{"compound": "GeHf2N4", "space_group": "Pm, #6", "method": "PET-OMAD-S (machine-learned potential)", "remark": "without LO-TO splitting", "top optical phonon [cm-1]": 874}
{"compound": "Al4C2Ge", "space_group": "R3m", "method": "rev-vdW-DF2", "volume [Å³/atom]": 14.6}
{"compound": "MnCo", "space_group": "R-3m, #166", "system": "ε_[11-20] = -2%, uniaxial", "method": "MACE-MPA-0 (machine-learned potential)", "volume [Å³/atom]": 10.6}
{"compound": "ordered Ta0.5Nb0.5Al3", "space_group": "C2/m, #12", "method": "PET-OMat-S (machine-learned potential)", "volume [Å³/atom]": 16.0}
{"compound": "Na2Be3S4", "space_group": "P-6m2, #187", "method": "HSE06@PBE", "calculated smallest direct gap [eV]": 3.462}
{"compound": "LiRuCd2", "space_group": "Fm-3m, #225", "system": "keeping the LiRuIn2 lattice", "method": "DFT-r2SCAN", "calculated band gap [eV]": 0.00}
{"compound": "CdI2-type HfS2", "method": "PBE+D3(BJ)", "lattice constant a [Å]": 3.598, "lattice constant c [Å]": 5.755, "density [g/cm³]": 6.243, "mean distance to the nearest neighbour [Å]": 2.536, "shortest distance from Hf to its first shell of neighbours [Å]": 2.536, "longest distance from Hf to its first shell of neighbours [Å]": 2.536, "experimental value": "a = 3.63, c = 5.86 Å (hexagonal), density 6.03 g/cm³"}
{"compound": "SnCdS2", "space_group": "P4mm, #99", "system": "under 2 GPa", "method": "DFT-PBE", "remark": "doubtful", "density of states within about 0.4 eV of the Fermi level [states/eV per atom]": 0.163}
{"compound": "ordered CoGe0.5Si0.5", "space_group": "P2_1, #4", "system": "ε_[001] = -1%, uniaxial", "method": "PET-OMat-S (machine-learned potential)", "volume [Å³/atom]": 11.6}
{"compound": "BaSnO2", "space_group": "P4/nmm, #129", "method": "rev-vdW-DF2", "density [g/cm³]": 6.054, "mean distance to the nearest neighbour [Å]": 2.406, "lattice constant a [Å]": 4.369, "lattice constant c [Å]": 8.277, "mean distance from the Ba site to its 4 nearest neighbours [Å]": 2.458}
{"compound": "Co3Pd", "space_group": "Imm2, #44", "system": "spin-unpolarized", "method": "LDA (VWN)", "remark": "doubtful: it includes the strain energy of another functional's geometry", "energy relative to the ferromagnetic start [meV per Co atom]": 239.2}
{"compound": "YTaO4", "space_group": "P2_1, #4", "system": "biaxially strained by +2.4% in the (001) plane", "method": "DFT-PBE", "volume [Å³/atom]": 12.5, "experimental value": "unstrained YTaO4 (P2/c): volume 12.21 Å³/atom (diffraction)"}
{"compound": "Bi3Fe2NiO9", "space_group": "C2/m, #12", "method": "PBE+U", "largest spin moment on one atom [μB]": 4.210}
{"compound": "Pb5C4Ge", "space_group": "R3m, #160", "method": "DFT-PBEsol", "volume [Å³/atom]": 21.4}
{"compound": "ReW2S3Se3", "system": "atomically thin sheet", "method": "rVV10", "remark": "doubtful", "work function [eV]": 4.23}
{"compound": "MoSSe", "system": "atomically thin sheet", "method": "DFT-HSE06", "remark": "doubtful", "ionization energy [eV]": 5.69}
{"compound": "6H-SiC", "space_group": "P63mc", "system": "started as P63mc (form 2)", "method": "GFN1-xTB (tight binding)", "energy relative to the P63mc (form 1) structure [meV/atom]": -1.78}
{"compound": "TiMo2", "space_group": "P-3m1, #164", "method": "DFT-PBE", "density [g/cm³]": 8.375, "mean distance to the nearest neighbour [Å]": 2.706, "lattice constant a [Å]": 4.429, "lattice constant c [Å]": 2.798, "mean distance from the Ti site to its 8 nearest neighbours [Å]": 2.754}
{"compound": "ordered YIn1.5Al0.5N3", "space_group": "Amm2, #38", "method": "DFT-r2SCAN", "density [g/cm³]": 6.836, "mean distance to the nearest neighbour [Å]": 2.186, "lattice constant a [Å]": 4.735, "lattice constant b [Å]": 4.728, "lattice constant c [Å]": 13.74, "mean distance from the Y site to its 6 nearest neighbours [Å]": 2.375}
{"compound": "Hf5Zr2C7", "space_group": "C2/m", "system": "-3% biaxial strain in the (100) plane", "method": "PET-OMAD-S (machine-learned potential)", "energy relative to the unstrained cell [meV/atom]": 33.73, "mean in-plane stress, positive in tension [GPa]": -15.81}
{"compound": "Zn5S4Se", "space_group": "R3m", "system": "-0.75% uniaxial strain along [11-20]", "method": "DFT-PBE", "lattice constant c [Å]": 47.80, "density [g/cm³]": 4.268, "mean distance to the nearest neighbour [Å]": 2.366, "shortest distance from Zn to its first shell of neighbours [Å]": 2.348, "longest distance from Zn to its first shell of neighbours [Å]": 2.483, "mean transverse strain [%]": 0.215}
{"compound": "AgFeF3", "space_group": "Pnma, #62", "method": "PBE+U", "net moment [μB/atom]": 0.00}
{"compound": "Ru4Rh2CoIrAl8", "space_group": "Cmmm, #65", "method": "DFT-r2SCAN", "remark": "doubtful: it includes the strain energy of another functional's geometry", "energy of formation [eV/atom]": -0.88}
{"compound": "Gd2SiMoO8", "space_group": "I-4", "system": "-0.75% biaxial strain in the (001) plane", "method": "DFT-PBEsol", "largest spin moment on one atom [μB]": 6.786, "energy relative to the unstrained cell [meV/atom]": 1.440, "mean in-plane stress, positive in tension [GPa]": -2.333}
{"compound": "L10 AuAg", "system": "ε_[100] = -1.5%, uniaxial", "method": "EAM (force field)", "volume [Å³/atom]": 16.7}
{"compound": "L12 Pd3Pt", "method": "DFT-PBE", "bulk modulus [GPa]": 189}
{"compound": "LaYCo4P4", "space_group": "C2/m", "system": "+2% biaxial strain in the (001) plane, other dimensions held", "method": "DFT-PBE", "net moment [μB/atom]": 0.32}
{"compound": "SnNb2Se6", "system": "atomically thin sheet, keeping the SnNb2S6 lattice", "method": "DFT-PBEsol", "work function [eV]": 4.93}
{"compound": "Ru2CoPdSi8", "space_group": "P2/m", "method": "DFT (LDA)", "density of states within about 0.4 eV of the Fermi level [states/eV per atom]": 0.404}
{"compound": "TaVN2", "space_group": "P-6, #174", "system": "ε_[0001] = -0.75%, uniaxial", "method": "DFT-PBE", "remark": "doubtful", "density of states within about 0.4 eV of the Fermi level [states/eV per atom]": 0.252}
{"compound": "NaSr2AsCl2", "space_group": "P-6m2, #187", "method": "MACE-MPA-0 (machine-learned potential)", "energy of formation [eV/atom]": -1.68}
{"compound": "TiMo2NiSi4", "space_group": "Pm, #6", "system": "ε_[100] = -3%, uniaxial", "method": "SevenNet-0 (machine-learned potential)", "remark": "doubtful: it relaxed to a cell whose proportions differ from the given one's by over 8%", "energy relative to the unstrained cell [meV/atom]": 4.751, "uniaxial stress, positive in tension [GPa]": -3.657}